* purple plague (AuAl2) (space group Fm-3m), Sn substituting for Al, 1 in 16: PBEsol substitution energy 0.69 eV
* tavorite LiCoSO4F, Fe at the Co position (site 1 of 2), 1 in 4: r2SCAN+rVV10 total magnetization of the cell 13 μ_B, highest spin magnetic moment among all atomic sites 3.530 μ_B
* ordered Sn0.75Ge0.25SSe (space group Pm, monoclinic): rVV10 (remark: without LO-TO splitting) top zone-centre optical mode 297 cm-1
* AgNCO (space group P21/m), sheet, 1 layer: rVV10 energy of cleavage 0.61 J/m^2
* Mn3WO6 (space group R3, rhombohedral), neutral vacancy on the Mn sublattice (site 1 of 3), 40-atom cell, from the pure elements: HSE06 E_f 3.81 eV
* ZGP (space group C2, monoclinic): MACE-MPA-0 (machine-learned potential) bulk modulus B_0 70 GPa; vs expt.: ZnGeP2 (I-42d): bulk modulus 79 GPa (energy-dispersive x-ray diffraction in a diamond anvil cell)
* Hf3Se4 (space group C2/m, monoclinic): r2SCAN lattice parameter a 14.24 Å, unit cell dimension b 3.633 Å, unit cell dimension c 6.675 Å, calculated density 9.205 g/cm3, average nearest-neighbour interatomic distance 2.674 Å, lattice angle β of the conventional cell 117.2 °
* Hf2PtS3Se3 (space group Cm, monoclinic), 2D sheet, 2 layers: optB88-vdW EA 4.95 eV
* Ti2CoPd (space group P4/mmm, tetragonal), (110)-oriented surface, 4.0 Å film: PBEsol D(E) averaged from about 0.2 eV below to about 0.2 eV above E_F 1.232 states/eV per atom, spin polarisation in the vicinity of the Fermi level 0.00 %, highest spin magnetic moment among all atomic sites 0.053 μ_B
* Ag6AsPS6 (space group R3, rhombohedral): HSE06 theoretical bandgap energy 2.00 eV
* Ca2CdI6 (space group P-31m, trigonal): rVV10 volume per atom 39.0 Å³/atom
* Ca2ZnNAs (space group P2_1/m, monoclinic), (010)-oriented surface, 5.7 Å film: PBEsol E_surf 1.10 J/m^2
* ordered GeSe0.75Te0.25 (space group Pm, monoclinic), neutral vacancy on the Se sublattice (site 1 of 3), 32-atom cell, from the pure elements: r2SCAN+rVV10 E_f 2.56 eV
* Nb2VCN2 (space group P3m1, trigonal), neutral interstitial N, 48-atom cell, from the pure elements: PBEsol E_f 3.06 eV
* Ge3N4 (space group I-43d): HSE06 volume per atom 11.2 Å³/atom
* PbCdOCl2 (space group P2_1/c, monoclinic): HSE06 lattice parameter a 6.397 Å, unit cell dimension b 12.35 Å, unit cell dimension c 6.002 Å
* BaHf2O5 (space group C2/m, monoclinic), Ca at the Ba position (12-fold site), 1 in 6: MS1 theoretical width of the largest electronic gap close to E_F 3.958 eV, theoretical energy separation between the highest filled and lowest empty states 3.958 eV
* YAgS2 (space group C2/m, monoclinic), (110)-oriented surface, 11.5 Å film: r2SCAN+D3(BJ)-ATM+SOC E_vac − E_VBM 5.63 eV
* RuRh3 (space group P6_3/mmc, hexagonal): LDA D(E) averaged from about 0.2 eV below to about 0.2 eV above E_F 1.405 states/eV per atom
* ordered Cd0.375Hg0.125Mg0.5S0.25Se0.75 (space group Cm, monoclinic): PBEsol m_e* 0.11 mₑ
* In6TeS3Se2 (space group P3m1, trigonal), O at the S position (site 2 of 3), 1 in 9: GW (G0W0 from r2SCAN) (remark: doubtful) theoretical width of the largest electronic gap close to E_F 0.767 eV, theoretical energy separation between the highest filled and lowest empty states 0.767 eV
* SrMg2PtSi (space group I4mm), (100) surface, 11.0 Å film: r2SCAN vacuum work function 3.66 eV
* Bi2Ti2O7 (space group C2/m), (110) surface, 5.6 Å film: vdW-DF3-opt2 (remark: doubtful: it includes the strain energy of another functional's geometry) E_surf 0.83 J/m^2
* Ta3V2C5 (space group C2/m, monoclinic), P at the C position (next to 3 Ta and 3 V), 1 in 15: PET-OMat-S (machine-learned potential) substitution energy 0.83 eV